First-principles data

formula, symmetry, case, experiment, theory, remark, result
TiSn4S10, -, "Cl incorporated on the S sublattice (Cl_S) (site 1 of 5) in a sheet, 5% Cl-doped", -, DFT-PBEsol, doubtful, total spin magnetic moment of the cell 0.333 Bohr magnetons; largest atomic spin magnetic moment 0.093 Bohr magnetons
MgHgZnTe3, Imm2, -, -, revPBE, -, calculated max. energy gap near EF 0.823 eV; calculated HOMO-LUMO gap 0.823 eV
Co2Ni2Cu, R-3m, -, -, DFT (LDA), -, DOS within ~0.2 eV of EF 1.116 states/eV per atom; spin polarization around the Fermi energy -68.06 %; largest atomic spin magnetic moment 1.476 Bohr magnetons
Cu2HgZn, Pmmm, -, -, PET-MAD-S 1.6 (machine-learned potential), -, B0 105 GPa
6H-SiC, P63mc, "N incorporated on the C sublattice (N_C) (site 2 of 3), substituted fraction x = 1/24", -, DFT-PBE, doubtful, total spin magnetic moment of the cell 0.202 Bohr magnetons; largest atomic spin magnetic moment 0.008 Bohr magnetons
2H-MoSe2, P63/mmc, "neutral Mo vacancy (V_Mo), +3.6% biaxial strain in the (0001) plane, 24-atom supercell", -, DFT (LDA), doubtful, total spin magnetic moment of the cell 0.000 Bohr magnetons
TiO2-II, -, "(010)-oriented surface, t_film = 11.2 Å", TiO2 (phase not stated): electron affinity = 4 eV, DFT-PBEsol, -, electron affinity χ 4.5 eV
NbMn, R-3m, "(10-10)-oriented surface, t_film = 3.5 Å", -, DFT-PBE, doubtful, WF 4.3 eV
SrZn2Sb2, P-3m1, "(10-11) surface, 10.4 Å film", "bulk SrZn2Sb2 (P-3m1): band gap = 0.27 eV (polycrystal, thermal gap from the Seebeck maximum)", r2SCAN+D4, -, calculated energy gap 0.5 eV
Ba3Sn2RuO9, P-3m1, -, -, DFT-PBEsol, -, energy relative to the composition-weighted average of BaSnO3 and BaRuO3 in their Pm-3m forms 36.57 meV atom⁻¹
YScInN3, I4mm, -, -, DFT-PBEsol, -, B0 178 GPa
Cu2ClBr, Pmc21, -, -, DFT-PBEsol, without LO-TO splitting, highest Γ-point phonon frequency 250 cm-1
CuP2, P21/c, "neutral P antisite on the Cu site (P_Cu), supercell of 24 atoms, under phosphorus-rich conditions", -, PBEsol+D4, -, E_f 2.2 eV
HfZr2CN2, P-3m1, "P incorporated on the C sublattice (P_C), substituted fraction x = 1/4", -, AM05, doubtful: it includes the strain energy of another functional's geometry, substitution energy 1.2 eV
KHg2, Imma, "neutral Hg vacancy, 24-atom cell, K-rich", -, MACE-MPA-0 (machine-learned potential), -, E_f 0.1 eV
Cd4Se3Te, P3m1, "neutral Se vacancy (V_Se) (site 1 of 3), supercell of 32 atoms", -, HSE06@PBE, -, calculated max. energy gap near EF 1.136 eV; calculated HOMO-LUMO gap 1.136 eV
SiSn, F-43m, -, -, DFT (LDA), -, B0 64 GPa
TiCo2Al, P4/mmm, -, TiCo2Al (Fm-3m): ordered moment = 0.35 μB (for Co), DFT (LDA), -, DOS within ~0.4 eV of EF 0.722 states/eV per atom; spin polarization around the Fermi energy 11.63 %; largest atomic spin magnetic moment 0.280 Bohr magnetons
Hf3ZrSe8, C2/m, "sheet, thickness 1 layer", -, PBE+D3(BJ), -, cleavage energy Ecl 0.4 J m-2
Sn3SSe5, Cm, "sheet, thickness 1 layer", -, r2SCAN+D3(BJ), doubtful, electron affinity χ 5.2 eV
In4Se3S, C2/m, "sheet, 2-layer stack", -, HSE06@PBE, -, calculated energy gap 1.8 eV
Sc3AlN4, Pmmm, -, -, DFT-PBE, -, calculated energy gap 0.3 eV
GeSi3, Pmm2, "neutral Si antisite on the Ge site (Si_Ge), in-plane biaxial strain of +1%, (100) orientation (pseudocubic {110}), 32-atom simulation cell, Si-rich growth conditions", -, PET-OMAD-S (machine-learned potential), -, E_f 0.0 eV
Al2AsSb, R3m, "Sn incorporated on the Al sublattice (Sn_Al) (next to 3 As and 1 Sb), substituted fraction x = 1/14", -, PBE0, -, largest atomic spin magnetic moment 0.087 Bohr magnetons